In experiments on undoped MgO (rock-salt, Fm-3m), the band gap is 7.8 eV (approximate). Within HSE06@PBE, neutral interstitial O in wurtzite magnesium oxide (#186) (48-atom cell) is found to have a calculated largest energy gap near the Fermi level of 5.064 eV and a calculated electronic gap between occupied and empty levels of 5.064 eV. MoSeTe (P-3m1) was studied in LDA, where its calculated largest energy gap near the Fermi level equals 0.286 eV and its calculated electronic gap between occupied and empty levels equals 0.286 eV. In the lab, undoped Al4C3 (R-3m) shows a band gap of 2.0 eV (approximate value). Within HSE06, a neutral Cu interstitial defect in rhombohedral aluminum carbide (28-atom cell) (remark: doubtful) is found to have a calculated largest energy gap near the Fermi level of 1.184 eV, a net μ_spin per cell of 0.000 μ_B and a maximum local spin moment of 0.000 μ_B. Within HSE06@PBE, a neutral vacant Se site (next to 3 Ga) in a sheet of ordered In0.5Ga0.5Se (under +2% of biaxial strain in its plane, 36-atom cell) is found to have a calculated largest energy gap near the Fermi level of 0.864 eV and a calculated electronic gap between occupied and empty levels of 0.864 eV. As measured, SnSSe (alloy, P-3m1) has a band gap of 1.59 eV (nanostructure, diffuse reflectance). A neutral Se-on-Sn antisite (site 2 of 2) in SnSSe (#160) (24-atom cell) was studied in HSEsol, where its calculated largest energy gap near the Fermi level equals 1.126 eV and its calculated electronic gap between occupied and empty levels equals 1.126 eV. Within r2SCAN, a neutral vacant Te site (next to 2 Mg and 2 Zn) in ordered Mg0.25Cd0.25Zn0.5Te (#115) (32-atom cell) is found to have a calculated largest energy gap near the Fermi level of 1.764 eV and a calculated electronic gap between occupied and empty levels of 1.764 eV. Within PBE+D3(BJ), a neutral vacant O site (site 1 of 4) in zinc metasilicate (#44) (30-atom cell) is found to have a calculated largest energy gap near the Fermi level of 2.379 eV and a calculated electronic gap between occupied and empty levels of 2.379 eV. In experiments on Ba0.5Sr0.5TiO3 (alloy, Pm-3m), the optical gap is 3.96 eV (film). Within PBE, Zr substituting for Ti in BaSrTi2O6 (Imm2) (1 in 8) is found to have a calculated largest energy gap near the Fermi level of 2.393 eV and a calculated electronic gap between occupied and empty levels of 2.393 eV. Substitutional In on the Mo site in molybdenite (molybdenum disulfide) (#194) (1 in 8) was studied in PBE0 (remark: doubtful), where its calculated largest energy gap near the Fermi level equals 0.657 eV. Within PBEsol, a neutral vacant Sn site in ordered Sn0.5Ge0.5O2 (#31) (24-atom cell) is found to have a calculated largest energy gap near the Fermi level of 0.985 eV and a calculated electronic gap between occupied and empty levels of 0.000 eV. Within PBEsol, a neutral vacant O site (site 3 of 4) in ScInSi2O7 (#5) (33-atom cell) is found to have a calculated largest energy gap near the Fermi level of 3.055 eV and a calculated electronic gap between occupied and empty levels of 3.055 eV. Cd2P2O7 (C2/m) was studied in HSE06@PBE, where its calculated largest energy gap near the Fermi level equals 4.585 eV and its calculated electronic gap between occupied and empty levels equals 4.585 eV. ordered Y2In0.5Al0.5N3 (#156) was studied in LDA, where its calculated largest energy gap near the Fermi level equals 0.695 eV and its calculated electronic gap between occupied and empty levels equals 0.695 eV. Within HSE06, ordered CdSe0.25Te0.75 (#156) is found to have a calculated largest energy gap near the Fermi level of 1.113 eV and a calculated electronic gap between occupied and empty levels of 1.113 eV. As measured, ZnSiP2 (I-42d) has a band gap of 2.07 eV (chalcopyrite). chalcopyrite ZnSiP2 (I-42d) was studied in HSE06, where its calculated largest energy gap near the Fermi level equals 2.031 eV and its calculated electronic gap between occupied and empty levels equals 2.031 eV. Within PBE, Hf2Si3C5 (Cm) (remark: doubtful: it relaxed to a cell whose proportions differ from the given one's by over 8%) is found to have a calculated largest energy gap near the Fermi level of 0.772 eV and a calculated electronic gap between occupied and empty levels of 0.772 eV. Within HSE06@PBE, ordered Zn0.5Mg0.5Se0.5Te0.5 (#156) is found to have a calculated largest energy gap near the Fermi level of 1.268 eV and a calculated electronic gap between occupied and empty levels of 1.268 eV. When P3N5 (amorphous) is measured, the optical gap is 5.1 eV (film, approximate value). Within PBEsol, substitutional Si on the P site (4-fold site) in γ-triphosphorus pentanitride (#44) (16.7% Si) is found to have a calculated largest energy gap near the Fermi level of 2.633 eV and a calculated electronic gap between occupied and empty levels of 0.000 eV. Within HSE06, a neutral vacant O site (site 6 of 6) in ordered Zr0.75Hf0.25O2 (#38) (24-atom cell) is found to have a calculated largest energy gap near the Fermi level of 3.461 eV and a calculated electronic gap between occupied and empty levels of 2.002 eV. Substitutional Fe on the Al site in ordered In0.5Al0.5P0.5As0.5 (#156) (1 in 9) was studied in optB88-vdW (remark: doubtful: the moment doesn't fit the electron count, so bands are partly filled on this k-mesh), where its calculated largest energy gap near the Fermi level equals 0.240 eV and its calculated electronic gap between occupied and empty levels equals 0.000 eV. Within HSE06, ordered Ge1.5Sn1.5N4 (#166) is found to have a calculated largest energy gap near the Fermi level of 1.765 eV and a calculated electronic gap between occupied and empty levels of 1.765 eV. As measured, Ga2AlN3 (alloy, P63mc) has a band gap of 4.09 eV (film, photoluminescence peak). Within LDA, a neutral Al vacancy (site 1 of 2) in Ga2AlN3 (P3m1) (36-atom cell) is found to have a calculated largest energy gap near the Fermi level of 1.627 eV and a calculated electronic gap between occupied and empty levels of 0.000 eV. TiSnS3Se (P3m1) was studied in PBE0, where its calculated largest energy gap near the Fermi level equals 1.151 eV and its calculated electronic gap between occupied and empty levels equals 1.151 eV. When undoped CdS (wurtzite, P63mc) is measured, the band gap is 2.42 eV (at Γ). Within LAK, substitutional P on the S site in rock-salt cadmium sulfide (1 in 16) is found to have a calculated largest energy gap near the Fermi level of 0.877 eV and a calculated electronic gap between occupied and empty levels of 0.000 eV.